DFT results

Compound; Space group; System; experimental value; Theory; Remark; Result
tetragonal CoNi2Cu2; I4/mmm, tetragonal; (110) surface plane, thickness t = 6.9 Å; -; PET-OMat-S (machine-learned potential); -; E_surf 2.11 J/m2
rhombohedral Ti3AlO6; R3, rhombohedral; point defect v_Ti[0] (site 1 of 3), relative to the pure elements, supercell of 40 atoms; -; PBEsol; -; formation energy E_f 1.87 eV
hexagonal La3Sc; P6_3/mmc, hexagonal; (0001) surface plane, thickness t = 11.3 Å; -; PET-OMat-S (machine-learned potential); -; E_surf 0.63 J/m2
trigonal ScGe2SbSe5; P3m1, trigonal; -; -; rVV10; -; "a-axis length 4.021 angstrom; c-axis lattice parameter 16.15 angstrom; volumetric mass density 5.188 g/cm^3; mean nearest-neighbour distance 2.774 angstrom; mean nearest-neighbour (NN) distance of germanium for a coordination number of 6 2.870 angstrom"
NbP; I41md; (110) surface, 7.1 Å film; -; MS2; doubtful: it includes the strain energy of another functional's geometry; E_surf 2.38 J/m2
NaTl-type LiCd; -; (111) surface plane, thickness t = 7.6 Å; -; BLYP; -; electron work function 3.79 eV
monoclinic RuCoSi2; P2_1, monoclinic; (100) surface plane, thickness t = 13.8 Å; -; PBE; -; "mean nearest-neighbour distance 2.324 angstrom; slab thickness d between the centres of the outermost atoms 12.62 angstrom; shortest interatomic distance 2.299 angstrom"
rhombohedral AlVC2; R3m, rhombohedral; -; -; PET-MAD-S 1.6+D3(BJ) (machine-learned potential); without LO-TO splitting; ω_max(Γ) 808 1/cm
orthorhombic GeSc2Se2Te2; Imm2, orthorhombic; (100) surface plane, thickness t = 11.2 Å; -; PET-OMAD-S+D3(BJ) (machine-learned potential); -; E_surf 0.54 J/m2
rhombohedral ordered PbS0.5Se0.5; R-3m, rhombohedral; (11-20) surface plane, thickness t = 4.3 Å; bulk PbS0.5Se0.5 (alloy, Fm-3m): band gap = 0.33 eV (300 K); PBEsol; -; calculated band gap 1.70 eV
monoclinic B2NP; Cm, monoclinic; point defect C_N (site 2 of 3), 1 in every 6 substituted; -; revPBE+D3(BJ); doubtful: it includes the strain energy of another functional's geometry; ΔE_sub 1.17 eV
rhombohedral NiPt; R-3m, rhombohedral; (10-10) surface plane, thickness t = 5.5 Å; bulk Pt0.5Ni0.5 (alloy, disordered fcc, Fm-3m): band gap = 0 eV (a metal, no gap); PBE; -; calculated band gap 0.00 eV
rhombohedral TaGe2Sb; R3m, rhombohedral; (11-20) surface plane, thickness t = 7.3 Å; -; PBEsol; -; "mean nearest-neighbour distance 2.637 angstrom; slab thickness d between the centres of the outermost atoms 6.747 angstrom; shortest interatomic distance 2.532 angstrom"
zinc-blende BP; -; (110) surface plane, thickness t = 16.0 Å; -; rev-vdW-DF2; doubtful: it includes the strain energy of another functional's geometry; E_surf 2.23 J/m2
Ta2NbSi6; C222; (001) surface, 6.6 Å film; -; PBEsol; -; E_surf 2.63 J/m2
monoclinic Ba3P4; Cc, monoclinic; point defect v_Ba[0] (site 2 of 2), 28-site supercell; -; r2SCAN; -; "net spin magnetisation per cell 1.923 μB; maximum local spin moment 0.079 μB"
monoclinic Ge2SiN4; Cc, monoclinic; point defect Si_Ge[0] (site 2 of 2), 28-site supercell; -; r2SCAN; -; "average outward displacement of the defect's nearest neighbors -0.089 angstrom; max. displacement of host atoms 0.094 angstrom"
rhombohedral Al2CTe; R3m, rhombohedral; (11-20) surface plane, thickness t = 12.7 Å; -; PBE+D3(BJ); -; E_vac − E_CBM 4.02 eV
trigonal ordered Cd0.5Zn0.5S0.5Se0.5; P3m1, trigonal; point defect Ga_Zn, 1 in every 9 substituted; -; HSE06; -; maximum local spin moment 0.175 μB
tetragonal Hg2ZnSeTe2; I-4m2, tetragonal; (100) surface plane, thickness t = 9.0 Å; -; PBE; -; calculated Eg^dir 0.670 eV
In2GaP3; I-4m2; (100) surface, 8.1 Å film; -; LDA; -; VBM depth below vacuum 5.37 eV
Si3H; -; point defect v_H[0] in a sheet, 32-site supercell; -; PBEsol; -; E_vac − E_CBM 4.35 eV
rhombohedral ordered Ge1.5Si1.5N4; R3, rhombohedral; point defect v_N[0] (next to 2 Ge and 1 Si), 28-site supercell; -; PBE; -; "net spin magnetisation per cell 1 μB; maximum local spin moment 0.173 μB"
rhombohedral Hg2PBr; R3m, rhombohedral; (11-20) surface plane, thickness t = 6.5 Å; -; PBE; -; E_surf 0.04 J/m2